Computed values

| Crystal | Space group | Case | Functional | Remark | Result | experimental value |
|---|---|---|---|---|---|---|
| PdRh₅Y₆ | Cmmm | neutral Pd antisite on the Rh site (PdRh) (site 2 of 3), periodic cell with 36 atoms | EV93 | - | electronic DOS in a window of about ±0.4 eV centered on the Fermi energy 0.515 states/eV per atom | - |
| AuCu₂Sn₃ (101̄0) | P3̄m1 | d_slab = 7.3 Å | DFT-HSE06 | - | calculated E_gap 0.00 eV | - |
| Cu₂F₈La | I422 | neutral Cu vacancy (VCu), periodic cell with 33 atoms | DFT-PBEsol | - | electronic DOS in a window of about ±0.4 eV centered on the Fermi energy 0.437 states/eV per atom; spin polarization around the Fermi energy -12.51 %; total spin magnetic moment of the cell 0.415 Bohr magnetons; maximum site-projected spin moment 0.112 Bohr magnetons | - |
| Co₃Pt₄W₂ | C2/m | - | PBEsol+DMFT | - | largest screened d-shell local moment in the paramagnetic phase 0.738 Bohr magnetons; largest equal-time local magnetic moment of any d shell 1.561 Bohr magnetons; mass enhancement m*/m 1.723 | - |
| Ga₄InN₄Sb | Cm | - | PET-OMat-S (machine-learned potential) | - | atomic volume 15.2 Å³/atom | - |
| LaPd₆Te₂ (100) | I4mm | d_slab = 8.2 Å | DFT-r2SCAN | - | surface energy per unit area 0.92 J/m^2 | - |
| Al₈Mn₄Sc | I4/mmm | neutral Mn vacancy (VMn), periodic cell with 26 atoms | DFT-PBEsol | - | electronic DOS in a window of about ±0.4 eV centered on the Fermi energy 0.698 states/eV per atom | - |
| Mg3BN3 | P4/mmm | Hg substituting for B, 1 in 8 | PET-OMat-S (machine-learned potential) | - | substitutional energy 4.78 eV | - |
| CN₄Sc₅ (110) | I4/m | d_slab = 10.1 Å | DFT-HSE06 | doubtful: it includes the strain energy of another functional's geometry | surface energy per unit area 1.96 J/m^2 | - |
| CGa₂NTi₄ | P3̄m1 | Pb at the Ti position (PbTi) (next to 3 C), site fraction 1/16 | DFT-r2SCAN | - | substitutional energy 5.47 eV | - |
| cobaltite (cobalt arsenic sulfide) | - | (010) surface plane, d_slab = 11.0 Å | r2SCAN+rVV10 | - | ionization potential 5.12 eV | - |
| tin(IV) sulfide | Fd3̄m | - | DFT-PBEsol | doubtful | average high-frequency dielectric constant 7.258; static refractive index n(0) averaged over directions 2.694 | SnS2 (P-3m1): electronic permittivity 7.6 (in the basal plane), refractive index 2.85 (at 589 nm, middle principal value) |
| F₆In₂Ti | C2/m | Cl at the F position (ClF) (site 1 of 2), site fraction 1/18 | DFT-PBEsol | - | substitutional energy 2.22 eV | - |
| Al₄Cu₃ (112̄0) | R3̄m | d_slab = 7.0 Å | r2SCAN+D3(BJ) | - | electronic DOS in a window of about ±0.2 eV centered on the Fermi energy 0.378 states/eV per atom | - |
| GaPSe₄ | P4̄2c | Te at the Se position (TeSe), site fraction 1/32 | r2SCAN+D3(BJ)-ATM | - | substitutional energy 0.50 eV | - |
| Cu₅NiSb₂ | I4/mmm | - | MACE-MPA-0 (machine-learned potential) | - | polycrystalline transverse sound velocity 1.774 km/s; θD from elastic constants 244.8 K | - |
| CuHoPb (112̄0) | P6₃mc | d_slab = 4.6 Å | DFT-PBEsol | doubtful | electronic DOS in a window of about ±0.2 eV centered on the Fermi energy 1.679 states/eV per atom | - |
| Bi₂GaSbTe₆ | Pm | two-dimensional crystal, 2 monolayers | r2SCAN+rVV10 | - | ionization potential 5.12 eV | - |
| hexagonal lanthanum oxysulfide | P3̄m1 | As at the S position (AsS), 25% As doping, +3% biaxial strain in the (0001) plane | LDA (VWN) | - | total spin magnetic moment of the cell 1 Bohr magnetons; maximum site-projected spin moment 0.458 Bohr magnetons | - |
| N₂STh₂ (112̄0) | P3̄m1 | d_slab = 8.0 Å | DFT-HSE06 | - | calculated minimum vertical band gap 2.512 eV | - |
| copper(I) tetracyanoborate | P4̄3m | Ga at the Cu position (GaCu), site fraction 1/4 | DFT-r2SCAN | - | lattice constant a 5.373 Å; avg. dopant–NN distance (4 neighbors) 1.867 Å; volumetric strain based on volume per atom -0.669 % | - |
| LaRh2CoB | P2/m | Fe substituting for Co, 1 in 6 | DFT-PBEsol | - | substitutional energy 0.42 eV | - |
| CoFeP₄ | P2/m | neutral P vacancy (VP) (next to 1 Co, 2 Fe and 1 P), periodic cell with 24 atoms | PBEsol+DMFT | - | largest screened d-shell local moment in the paramagnetic phase 0.337 Bohr magnetons; largest equal-time local magnetic moment of any d shell 1.599 Bohr magnetons | - |
| MgSc₄Y₅ | P4/mmm | - | DFT-PBEsol | - | minimum optical phonon frequency ω_min at the Γ point (imaginary modes negative) 40.52 cm-1 | - |